Computed values

crystal & space group & system & expt. & theory & bulk elastic modulus [GPa] \\
\hline
GaBP₂ & No. 115 & - & - & PBEsol & 117 \\
rock-salt barium telluride & No. 225 & - & bulk modulus = 29.4 GPa (high-pressure x-ray diffraction) & PBEsol & 32 \\
ordered CaTe₀.₅Se₀.₅ & No. 123 & - & - & PBEsol & 45 \\
Ti3HfCN3 & P4mm & - & - & SevenNet-0 (machine-learned potential) & 281 \\
TiVMoC₂ & No. 160 & - & - & PET-OMat-S (machine-learned potential) & 225 \\
TiRuNiSi₂ & No. 119 & - & - & PET-OMAD-S (machine-learned potential) & 181 \\
Ba7Sr & Fm-3m & - & - & PET-OMAD-S (machine-learned potential) & 7 \\
wurtzite CdS & P63mc & - & bulk modulus = 61.5 GPa & PBEsol & 62 \\
B1 magnesium selenide & - & - & bulk modulus = 62.8 GPa (powder, energy-dispersive X-ray diffraction under pressure) & PBE & 61 \\
TiAgAl₂ & No. 187 & - & - & PET-OMat-S (machine-learned potential) & 108 \\
CaPd & Pm-3m & on the lattice of CaCd & - & r2SCAN & 16 \\
ordered Hf₀.₅Ti₀.₅C & No. 123 & - & - & PBEsol & 255 \\
KN₃ (potassium azide) & No. 166 & - & KN3 (I4/mcm): bulk modulus = 18.6 GPa (powder, X-ray equation of state) & PBEsol & 18 \\
Mg₄Ag₃Au & No. 229 & - & - & PBE & 69 \\
L12 Ag₃In & - & at 2.5 gigapascals & - & PBEsol & 118 \\
LiISe₃ & No. 173 & - & - & PBEsol & 6 \\
Heusler LiAg2Sn & Fm-3m & - & - & PBEsol & 75 \\
delafossite InCuO2 & R-3m & - & - & PBEsol & 137 \\
perovskite potassium magnesium fluoride & - & - & bulk modulus = 75.6 GPa (perovskite, single crystal, 298 K, adiabatic, ultrasonic pulse) & PBEsol & 75 \\
ordered Hf₀.₂₅Zr₀.₇₅N & No. 123 & - & - & PBEsol & 273 \\
NiAgIn2 & Fm-3m & - & - & PBEsol & 103 \\
TiNb₂C₃ & No. 164 & - & - & PBEsol & 301 \\
zinc-blende GaP & F-43m & -2% biaxial strain in the (111) plane & unstrained GaP (cubic, F-43m): bulk modulus = 89 GPa & PBEsol & 97 \\
HfCo₂Si₂ & No. 139 & - & - & PBEsol & 207 \\
NbAs (niobium arsenide) & No. 109 & - & bulk modulus = 180 GPa (tetragonal, high-pressure XRD) & PBEsol & 177 \\
CdMg₂Bi₂ & No. 164 & - & - & PET-MAD-S 1.6 (machine-learned potential) & 42 \\
MgB2SnO6 & R-3 & - & - & PBEsol & 147 \\
C15 LaMg₂ & - & - & - & PBEsol & 38 \\
ordered KO₃Br₀.₅Cl₀.₅ & No. 160 & - & - & SevenNet-0 (machine-learned potential) & 13 \\
MgAg & R-3m & - & MgAg (beta', Pm-3m): bulk modulus = 66.2 GPa (single crystal, 250 K, from single-crystal elastic constants) & PET-OMAD-S (machine-learned potential) & 67 \\
Ag₂CuIn & No. 119 & - & - & r2SCAN & 102 \\
ordered Mg₀.₂₅Zn₀.₇₅S & No. 215 & - & - & PET-OMAD-S (machine-learned potential) & 70 \\